{"formula": "cubic Laves phase NbCr2", "xc": "r2SCAN", "lattice parameter a [Å]": 6.897, "mass per unit volume [g cm⁻³]": 7.971, "avg. NN distance r_NN [Å]": 2.579, "experiment": "a = 6.991 Å (polycrystal, powder X-ray diffraction), density 7.76 g/cm³"}
{"formula": "NbMo", "sg": "Cmmm", "xc": "r2SCAN", "polycrystalline transverse sound velocity [km s⁻¹]": 2.748, "Debye temperature from elastic constants [K]": 360.4, "experiment": "Nb0.5Mo0.5 (alloy, bcc, Im-3m): Debye temperature 380 K (calorimetric)"}